Calculated properties

Calculations on HfPtNi4 (F-43m) (+2.25% shear strain between [001] and [110]) with r2SCAN meta-GGA yield a DOS within ~0.2 eV of E_F of 0.904 states/eV per atom, an elastic strain energy of 2.160 meV per atom and a shear stress component of 2.499 GPa. With mTASK, we obtain for monoclinic Al₂Te₅ (C2/m) (on the lattice of Tl2Te5) a DOS within ~0.2 eV of E_F of 0.412 states/eV per atom. Calculations on trigonal Ta₂MoS₂Se₄ (P3m1) with r2SCAN meta-GGA yield a DOS within ~0.2 eV of E_F of 0.510 states/eV per atom. With SOGGA, we obtain for cubic VTaMnGe (F4̄3m) (remark: without LO-TO splitting) a maximum zone-center phonon frequency (no LO-TO splitting) of 246 1/cm. With r2SCAN meta-GGA, we obtain for tetragonal CoSn₂ (cobalt distannide) (I4/mcm) (-2.25% uniaxial strain along [001], other dimensions held) an average distance from each atom to its closest neighbor of 2.687 angstrom, a shortest center-to-vertex distance in the Co coordination polyhedron of 2.655 angstrom and a longest Co bond length in the first coordination shell of 2.703 angstrom. Calculations on orthorhombic CSe₂ (carbon diselenide) (Pbcn) with r2SCAN+D3(BJ) (remark: doubtful) yield an electron band mass of 1.11 m_e. With DFT (PBEsol), we obtain for IrAg7 (Fm-3m) (at 3 GPa) a volume per atom of 15.9 Å3/atom. Calculations on Co2B (P63/mmc) (on the lattice of Pt2B) with SCAN yield a DOS within ~0.2 eV of E_F of 0.681 states/eV per atom, a spin polarization near the Fermi level of -49.46 % and a largest local spin magnetic moment μ_spin of 1.517 μB. In experiments on unstrained Co2B (tetragonal CuAl2-type, I4/mcm), the ordered moment is 0.8 μB (for Co). With DFT (PBEsol), we obtain for cubic HgIn₇ (Fm3̄m) a formation energy per atom of -0.01 eV atom⁻¹. Calculations on tetragonal Zr₂CuAu₃ (P4mm) with vdW-DF yield a DOS within ~0.2 eV of E_F of 0.551 states/eV per atom. Calculations on cubic ReFeRhGe (F4̄3m) with HSE06 hybrid DFT (remark: doubtful) yield a volume per atom of 13.7 Å3/atom. With vdW-DF2, we obtain for trigonal CoTeBr (P3m1) (remark: doubtful) a direction-averaged hole mass m_h (harmonic mean) of 1.743 m_e. With r2SCAN+D3(BJ)-ATM, we obtain for triclinic C₁₈H₁₆N₂O₄ (P1̄) (remark: doubtful) an electron band mass of 3.08 m_e. With RPA@r2SCAN, we obtain for HgHF (P4/nmm) a formation energy per atom of -0.26 eV atom⁻¹. With r2SCAN meta-GGA, we obtain for tetragonal NbW₆Al (P4/mmm) a DOS within ~0.2 eV of E_F of 0.708 states/eV per atom. With HSE06 hybrid DFT, we obtain for a nanosheet of Sn₂SeTe (+1.2% biaxial strain in its plane) a calculated min. direct gap of 1.015 eV, an elastic strain energy of 2.038 meV per atom and an average in-plane stress (tensile positive) of 1.071 N/m. With vdW-DF-cx, we obtain for RbNa2Bi (Pmmn) (remark: doubtful: it includes the strain energy of another functional's geometry) a formation energy per atom of -0.38 eV atom⁻¹. Calculations on tetragonal RbKSc₂P₂O (I4mm) (on the lattice of RbKSc2As2O) with r2SCAN meta-GGA yield a calculated E_gap of 0.16 eV. Calculations on rhombohedral Hf₄Co₂Cu (R3̄m) (-2.4% uniaxial strain along [0001]) with DFT (PBEsol) yield a DOS within ~0.2 eV of E_F of 1.025 states/eV per atom, an elastic strain energy of 3.595 meV per atom and a σ_uniaxial (tensile > 0) of -2.803 GPa. Calculations on tetragonal FeCo₂Pd (P4/mmm) with r2SCAN-L yield a total magnetic moment per atom of 1.63 μB/atom. With vdW-DF3-opt2, we obtain for trigonal WZrSTe₃ (P3m1) a calculated E_gap of 0.00 eV. With HSE06+D3, we obtain for trigonal TlGaSSe (P3m1) (+1.5% uniaxial strain along [1-100]) a cell length a of 3.871 angstrom, a cell parameter along the c axis of 8.203 angstrom, a ρ_calc of 6.066 g cm⁻³, an average distance from each atom to its closest neighbor of 2.518 angstrom, a shortest center-to-vertex distance in the Se coordination polyhedron of 2.653 angstrom and a longest Se bond length in the first coordination shell of 2.657 angstrom. With DFT (PBEsol), we obtain for hexagonal CuCrS₂ (copper chromium disulfide) (P6₃/mmc) a direction-averaged hole mass m_h (harmonic mean) of 1.358 m_e and a largest local spin magnetic moment μ_spin of 2.828 μB. When CuCrS2 (R3m) is measured, the ordered moment is 2.37 μB (for Cr, by neutron diffraction). Calculations on La4Ti3O12 (R-3) with HSE06 hybrid DFT yield a cell length a of 5.545 angstrom, a cell parameter along the c axis of 26.16 angstrom, a ρ_calc of 6.373 g cm⁻³ and an average distance from each atom to its closest neighbor of 2.012 angstrom. Experimentally, it has a = 5.551, c = 26.178 Å (12R).